Simulation summary

Formula	Symmetry	Case	experimental value	Functional	Volume [Å³ per atom]
ordered In<sub>0.25</sub>Ga<sub>0.25</sub>Al<sub>0.5</sub>N	Pm, monoclinic	-	-	DFT-LDA	11.6
CaCu5-type Co<sub>5</sub>La	P6/mmm, hexagonal	under biaxial strain of +2% in the (0001) plane	unstrained Co5La (P6/mmm): volume 14.96 Å³/atom (diffraction)	SevenNet-l3i5 (machine-learned potential)	14.9
AlAg	Cmmm, orthorhombic	-	AlAg (R-3m): volume 17.18 Å³/atom (diffraction)	PET-OMAD-S (machine-learned potential)	16.4
Ga<sub>2</sub>S<sub>3</sub>	Imm2, orthorhombic	under 2 GPa	Ga2S3 (Cc) at ambient pressure: volume 21.34 Å³/atom (294 K, diffraction)	SCAN	20.8
Au<sub>3</sub>AgO<sub>2</sub>	R-3m, rhombohedral	under biaxial strain of +1.5% in the (0001) plane	-	revPBE	19.0
SnTi<sub>2</sub>Ba<sub>3</sub>O<sub>9</sub>	Cmmm, orthorhombic	+1.2% [100] uniaxial strain	-	rigid-ion Morse (force field)	13.3
tetragonal BaTiO3	P4mm	-	volume 12.85 Å³/atom (diffraction)	r²SCAN	13.0
Ca2ZrSnO6	P4/mmm	-	-	GGA-PBEsol	13.4